Calculated properties

SbScY (P4/nmm) | GGA-PBE | theoretical bandgap: 0.00 eV
Ac3As4Au3 (I-43d) | HSE06 | theoretical bandgap: 0.65 eV
rhombohedral KNbO3 (R3m) | r2SCAN+rVV10 | theoretical bandgap: 2.63 eV
Ca2KTl (Fm-3m) | HSE06 | theoretical bandgap: 0.45 eV
B2Ir2Ru (P63/mmc) | r²SCAN | theoretical bandgap: 0.00 eV
MgVO2(OH)2 (P21/c) | r2SCAN+D3 | theoretical bandgap: 0.59 eV
Ag2CsNaTe2 (P-3m1) | HSE06 | theoretical bandgap: 1.48 eV
K11Sb4 (Pm-3m) | r²SCAN | theoretical bandgap: 0.00 eV
GdMn2Na3O6 (P-1) | r2SCAN+U+rVV10 | theoretical bandgap: 2.15 eV
BiCuS2 (P3m1) | HSE06 | theoretical bandgap: 1.05 eV [measured: BiCuS2 (Pnma): band gap 1.65 eV]
Mg3Se2Te (R3m) | HSEsol | theoretical bandgap: 2.51 eV
RbCuZrS3 (Cmcm) | r2SCAN+rVV10 | theoretical bandgap: 0.83 eV [measured: band gap 1.44 eV (diffuse reflectance)]
Br5KMnRb (Pmmm) | r2SCAN+U | theoretical bandgap: 0.60 eV
Na2O3Si (Cmc21) | an optimally tuned hybrid | theoretical bandgap: 8.02 eV
GdNiGe (Pnma) | r²SCAN | theoretical bandgap: 0.00 eV
Cs3Bi2I6Cl3 (P-3m1) | HSE06 | theoretical bandgap: 2.76 eV [measured: optical gap 2.07 eV]
CuLi3S4 (I-42m) | r2SCANh | theoretical bandgap: 2.34 eV
O3U (P2/m) | HSE06 | theoretical bandgap: 3.57 eV [measured: O3U (phase not stated): band gap 2.3 eV]
CdCl2 (P-3m1) | HSEsol | theoretical bandgap: 5.06 eV [measured: CdCl2 (phase not stated): band gap 6.7 eV (35 K, approximate, onset of interband transition above exciton peak, reflectance)]
Br3Tc (R-3c) | r2SCAN+rVV10 | theoretical bandgap: 0.00 eV
CuPSe3Tl (P21/c) | DD-r2SCANH with spin-orbit coupling | theoretical bandgap: 2.33 eV
HoNaO2 (R-3m) | HSE06 (remark: 4f levels left out) | theoretical bandgap: 6.03 eV
Mg(N3)2 (Ama2) | HSE06 | theoretical bandgap: 5.77 eV
F6MgPd (R-3) | HSE06 | theoretical bandgap: 4.27 eV